orthorhombic BaCaZnP₂ in Cmc2₁, orthorhombic | AM05 (remark: doubtful: it includes the strain energy of another functional's geometry) | formation energy: -1.0 eV per atom
SiO2 in P6322 | GGA-PBEsol | lattice constant a: 5.077 Å | lattice constant c: 8.602 Å | density: 2.078 g/cm³ | mean distance to the nearest neighbour: 1.614 Å; vs experiment: a = 5.01 Å (β-tridymite (intermediate)); SiO2 (phase not stated): density 2.65 g/cm³ (crystalline)
tetragonal Fe₅Al₄Ge in P4/mmm, tetragonal | r²SCAN | density of states within about 0.2 eV of the Fermi level: 0.552 states/eV per atom | spin polarisation near the Fermi level: -13.86 % | largest spin moment on one atom: 2.369 μB
cubic Tl₂RbAsF₆ in Fm-3m, cubic, constrained to the Cs₂RbAsF₆ lattice | GW (G0W0 from PBEsol) | theoretical smallest direct gap: 4.544 eV | median energy of the optical transitions: 9.863 eV
cubic Co₁₁Si₅ in Pm-3m, cubic | LDA (remark: doubtful: it includes the strain energy of another functional's geometry) | formation energy: -0.4 eV per atom
orthorhombic MnFeCo₂Pb₂ in Pmc2₁, orthorhombic | MACE-MPA-0 (machine-learned potential) (remark: without LO-TO splitting) | highest zone-center phonon: 219 cm⁻¹
tetragonal NaLuO₂ in I4₁/amd, tetragonal, constrained to the NaTbO₂ lattice | r²SCAN | theoretical smallest direct gap: 4.202 eV
tetragonal SrMnSb in P4/nmm, tetragonal, at 4.5 GPa | r²SCAN | density of states within about 0.2 eV of the Fermi level: 0.501 states/eV per atom | spin polarisation near the Fermi level: -87.27 % | shear modulus (Hill average): 34.05 GPa | Young's modulus (Hill average): 86.76 GPa | elastic constant C11: 111.0 GPa | elastic constant C12: 42.97 GPa
cubic K₂ScRuO₆ in Fm-3m, cubic | LDA (VWN) | density of states within about 0.2 eV of the Fermi level: 0.350 states/eV per atom
LaSiNbO6 in P-31c | GGA-PBEsol (remark: doubtful) | hole mass (harmonic mean over directions): 1.212 m_e
tetragonal FePt₂Ag in P4/mmm, tetragonal | WC | theoretical band gap: 0.0 eV
Sr4BiBr5 in C2/m | BLYP | formation energy: -2.1 eV per atom
orthorhombic RuAlCo in Pmm2, orthorhombic | r²SCAN (remark: not the ground state) | density of states within about 0.2 eV of the Fermi level: 0.500 states/eV per atom | spin polarisation near the Fermi level: -11.48 % | largest spin moment on one atom: 1.484 μB
CuIn5 in P4/mmm, -4.5% biaxial strain in the (100) plane | GGA-PBEsol | density of states within about 0.2 eV of the Fermi level: 0.408 states/eV per atom | mean in-plane stress, positive in tension: -2.763 GPa
orthorhombic ordered Hf₀.₅Ti₀.₅Pd₂ in Pmma, orthorhombic | PET-OMat-S (machine-learned potential) (remark: doubtful: it relaxed to a cell whose proportions differ from the given one's by over 8%) | formation energy: -0.7 eV per atom
tetragonal TaFeNi₂ in P4/mmm, tetragonal | BEEF-vdW | formation energy: -0.2 eV per atom
hexagonal HgI in P6₃mc, hexagonal, at 0.5 GPa | r²SCAN+D3(BJ) | theoretical band gap: 0.0 eV; vs experiment: HgI (I4/mmm): band gap 2.37 eV (at 300 K, by optical absorption, on a single crystal)
rhombohedral In₅GaAlN₇ in R3m, rhombohedral | r²SCAN | electron effective mass: 0.13 electron masses
hexagonal Fe₃PbTe₂ in P6₃/mmc, hexagonal, constrained to the Fe₃GeTe₂ lattice | rVV10 | bulk modulus: 77 GPa
Bi2O2Te in I4/mmm, +4.5% shear strain between [100] and [001] | GGA-PBEsol | density of states within about 0.2 eV of the Fermi level: 0.055 states/eV per atom | energy relative to the unstrained cell: 4.083 meV/atom | shear stress: 1.457 GPa
LaPd4Al in Cmmm | PET-OMat-S (machine-learned potential) | formation energy: -0.9 eV per atom
hexagonal CrSi₂, under biaxial strain of +0.75% in the (0001) plane | TASK | theoretical band gap: 0.6 eV; vs experiment: unstrained CrSi2 (C40, P6222): band gap 0.35 eV (single crystal)
tetragonal ordered PbS₀.₄Se₀.₂Te₀.₄ in I4mm, tetragonal, under biaxial strain of +3% in the (110) plane | HSE | theoretical smallest direct gap: 1.149 eV
monoclinic Co₆InGa₃Al₂ in Cm, monoclinic | GGA-PBEsol | density: 8.476 g/cm³ | mean distance to the nearest neighbour: 2.452 Å | lattice constant a: 8.141 Å | lattice constant b: 5.774 Å | lattice constant c: 6.422 Å | β of the conventional cell: 108.3 °
rhombohedral Pb₃CdSnTe₅ in R3m, rhombohedral, R3m chemical order, 21% hetero-pairs | HSE | theoretical band gap: 0.7 eV
orthorhombic ordered MgSb₀.₅As₁.₅ in Cmc2₁, orthorhombic, at 2 GPa | HSE | theoretical band gap: 1.2 eV
monoclinic Zn₂Hf₂GeO₈ in C2/m, monoclinic | r²SCAN | theoretical band gap: 3.3 eV
trigonal ordered TiVS₀.₅Se₃.₅ in P3m1, trigonal | HSE06+D3(BJ) | magnetic moment: 0.2 μB per atom
tetragonal Ti₆CoAu in I4/mmm, tetragonal | LDA | theoretical band gap: 0.0 eV
rock-salt GaN in Fm-3m | HSE | lattice constant a: 4.209 Å | density: 7.458 g/cm³ | mean distance to the nearest neighbour: 2.105 Å | shortest distance from Ga to its first shell of neighbours: 2.105 Å | longest distance from Ga to its first shell of neighbours: 2.105 Å; vs experiment: GaN (wurtzite, P63mc): density 6.15 g/cm³
Nb3PtO8 in Cm | OFR2 (remark: doubtful: it includes the strain energy of another functional's geometry) | formation energy: -2.2 eV per atom
tetragonal Au₂AgIn in I4/mmm, tetragonal | SevenNet-l3i5 (machine-learned potential) | formation energy: -0.1 eV per atom